DFT results

Task: estimate the DFT-r2SCAN result for GaInCdTe4 [#82].
Answer: calculated smallest direct gap 1.462 eV

Task: estimate the optB88-vdW result for SrZrF6 (strontium hexafluorozirconate) [#225].
Answer: volume 22.2 Å³ per atom

Task: estimate the BEEF-vdW result for Bi2ZnMgLi2 [#115].
Answer: lowest optical phonon at the zone centre (negative if imaginary) -269.7 cm⁻¹

Q: What does DFT-PBEsol give for ZnSc2La [#99] (remark: without LO-TO splitting)?
A: The top optical phonon is 201 cm⁻¹.

Q: What does DFT-r2SCAN give for CSi3 [#63]?
A: The volume is 14.9 Å³ per atom.

Q: What does r²SCAN+D3(BJ)-ATM give for ZnNa2KH5 [#71] (biaxially strained by -1% in the (001) plane)?
A: The energy relative to the unstrained cell is 0.612 meV/atom and the mean in-plane stress, positive in tension is -0.795 GPa.

Q: What does mTASK give for AlTe [P63/mmc]?
A: The calculated band gap is 0.00 eV.

Task: estimate the HISS result for triclinic cupric tungstate (remark: not the ground state).
Answer: calculated band gap 3.88 eV
Experiment gives it a band gap of 2.3 eV.

Q: What does SevenNet-l3i5 (machine-learned potential) give for Rb2Na2ThO4 [C2/m]?
A: The lowest optical phonon at the zone centre (negative if imaginary) is 60.71 cm⁻¹.

Task: estimate the DFT-r2SCAN result for wurtzite carborundum (uniaxial strain ∥ [1-100]: -1.6%).
Answer: lattice constant a 3.040 Å, lattice constant c 5.052 Å, density 3.261 g/cm³, mean distance to the nearest neighbour 1.866 Å, shortest distance from C to its first shell of neighbours 1.866 Å and longest distance from C to its first shell of neighbours 1.895 Å
Experiment gives unstrained SiC (2H wurtzite, P63mc) a density of 3.2 g/cm³ (single crystal, X-ray density, X-ray diffraction). Experiment gives unstrained SiC (wurtzite, P63mc) a = 3.076, c = 5.048 Å (298 K).

Task: estimate the PET-MAD-S 1.6 (machine-learned potential) result for SnCdTl2Te3Se [#8].
Answer: shear modulus (Hill average) 10.75 GPa, Young's modulus (Hill average) 28.79 GPa, Poisson's ratio (Hill average) 0.339, longitudinal speed of sound in a polycrystal 2.452 km/s, transverse speed of sound in a polycrystal 1.209 km/s and elastic Debye temperature 128.5 K

Task: estimate the sX-LDA result for Pt4S2Se5Te [#156] (ε_biax = +1.5% in the (0001) plane, all other strains zero).
Answer: density of states within about 0.4 eV of the Fermi level 0.237 states/eV per atom

Task: estimate the RS-DDH+SOC result for Ag2MgSiS4 [#121] (1 GPa).
Answer: calculated smallest direct gap 3.018 eV

Task: estimate the DFT-PBEsol result for BeBaSbH [#156].
Answer: energy of formation -0.66 eV per atom

Q: What does DFT-r2SCAN give for trigonal barium silicide (+1.8% shear, axes [0001] and [1-100])?
A: The density of states within about 0.2 eV of the Fermi level is 0.280 states/eV per atom, the mean Fermi velocity is 5.685 10⁵ m/s, the Drude plasma energy (mean over directions) is 3.402 eV, the resistivity times mean free path, ρλ (mean over directions) is 28.45 10⁻¹⁶ Ω m², the energy relative to the unstrained cell is 1.319 meV/atom and the shear stress is 0.907 GPa.

Q: What does DFT-PBEsol give for ZnPd2CaSr [#44]?
A: The elastic Debye temperature is 255.3 K.

Q: What does PET-MAD-S 1.6 (machine-learned potential) give for CaLa2Zn3 [P4/mmm]?
A: The energy of formation is -0.29 eV per atom.

Task: estimate the DFT-PBEsol result for Rb3ClI2 [#164].
Answer: elastic constant C13 10.21 GPa, elastic constant C33 17.40 GPa, elastic constant C44 10.17 GPa, Poisson's ratio (Hill average) 0.290, longitudinal speed of sound in a polycrystal 2.440 km/s and transverse speed of sound in a polycrystal 1.328 km/s

Q: What does PET-MAD-S 1.6 (machine-learned potential) give for AlTa5 [#65]?
A: The volume is 17.6 Å³ per atom.

Q: What does EAM (force field) give for Mo2TiTa [#65]?
A: The volume is 16.6 Å³ per atom.

Q: What does DFT-r2SCAN give for MgHg4S3Te2 [R3m]?
A: The lattice constant a is 4.353 Å, the lattice constant c is 53.52 Å, the density is 6.681 g/cm³ and the mean distance to the nearest neighbour is 2.625 Å.

Q: What does MN12-SX give for 1T-niobium(IV) selenide [#164]?
A: The calculated band gap is 0.00 eV.
In the lab, NbSe2 (P63/mmc) shows a band gap of 0 eV (a metal, no gap).

Q: What does DFT-PBEsol give for FeNbO4 (ferric niobate) [#65] (remark: not the ground state)?
A: The net moment is 0.81 μB per atom.

Q: What does PET-MAD-S 1.6 (machine-learned potential) give for ZrCa6Se8 [#225] (remark: without LO-TO splitting)?
A: The top optical phonon is 271 cm⁻¹.

Task: estimate the DFT-r2SCAN result for Cs3CuF6 [P-1] (at 2 GPa).
Answer: lowest optical phonon at the zone centre (negative if imaginary) 35.09 cm⁻¹

Q: What does DFT-PBEsol give for Zr2Lu2O7 [#12] (remark: without LO-TO splitting)?
A: The top optical phonon is 845 cm⁻¹.

Task: estimate the MACE-MPA-0 (machine-learned potential) result for InCu2Rh [#123].
Answer: shear modulus (Hill average) 56.76 GPa, Young's modulus (Hill average) 149.8 GPa, elastic constant C11 190.3 GPa, elastic constant C12 144.4 GPa, elastic constant C13 100.9 GPa and elastic constant C33 182.2 GPa

Q: What does DFT-HSE06 give for AlSrSi [#129] (at the lattice parameters of CaAlSi)?
A: The calculated band gap is 0.00 eV.
Experimentally, unstrained AlSrSi (phase not stated) has a band gap of 0 eV (a metal, no gap).

Q: What does optB88-vdW give for ScZnIn [F-43m] (remark: without LO-TO splitting)?
A: The top optical phonon is 222 cm⁻¹.

Task: estimate the DFT-HSE06 result for NbS (niobium(II) sulfide) [#187] (biaxially strained by +1% in the (10-10) plane).
Answer: calculated band gap 0.00 eV

Task: estimate the DFT-HSE06 result for NiCoHfSi3 [#160].
Answer: bulk modulus 171 GPa

Q: What does DFT-r2SCAN give for Ni2ZrLa [#38]?
A: The energy of formation is -0.25 eV per atom.